Calculated properties

crystal, space group, case, lab value, functional, remark, result
NaLiMn3O6, C2, +1% uniaxial strain along [100], -, DFT (PBEsol), -, maximum local spin moment 3.516 μ_B; strain energy 0.309 meV/atom; uniaxial normal stress (compression negative) 1.208 GPa
PbVO3, P4mm, +2.25% biaxial strain in the (001) plane, -, r2SCAN meta-GGA, -, maximum local spin moment 0.990 μ_B; strain energy 7.171 meV/atom; mean biaxial stress (tension positive) 3.575 GPa
CuFeHf2O6, R3, -, -, DFT (PBE), -, maximum local spin moment 3.722 μ_B
Na2TlFeF6, No. 14, -, -, PBE+U, -, maximum local spin moment 4.420 μ_B
EuCrPb3, Pbcm, -, -, PBE+U, -, maximum local spin moment 6.780 μ_B
BaSrMn2O6, P-6m2, +1.2% uniaxial strain along [1-100], -, DFT (PBE), not the ground state, maximum local spin moment 2.722 μ_B; strain energy 0.593 meV/atom; uniaxial normal stress (compression negative) 1.378 GPa
hexagonal CsNiF3, No. 194, -, "ordered moment = 2.26 μB (for Ni, neutron diffraction)", r2SCAN meta-GGA, -, maximum local spin moment 1.740 μ_B
CrVO4-type FeVO4, -, -, "FeVO4 (P-1): ordered moment = 4.51 μB (for Fe, the largest of three sites, along the ellipse's major axis, at 2 K, by neutron diffraction)", r2SCAN0, not the ground state, maximum local spin moment 4.312 μ_B
K3MoBr6, No. 225, -, -, HSE06@PBE, -, maximum local spin moment 2.314 μ_B
Cu2CoSnSe4, No. 5, -, -, DFT (PBEsol), -, maximum local spin moment 2.013 μ_B
CaFeGeO4, No. 62, -, -, PBE+U, -, maximum local spin moment 3.750 μ_B
NdLaSe6, -, "isolated sheet, same cell size and shape as NdLaTe6", -, HSE06 hybrid DFT, -, maximum local spin moment 3.007 μ_B
Mn3PdNi4, No. 65, -, -, DFT (PBE), -, maximum local spin moment 3.538 μ_B
Li2Eu3Ni6, No. 229, -, -, PBE+U, -, maximum local spin moment 6.800 μ_B
K4CuMnF8, No. 123, -, -, PBE+U, -, maximum local spin moment 4.650 μ_B
BaCd2V2O8, No. 148, -, -, PBE+U, -, maximum local spin moment 0.000 μ_B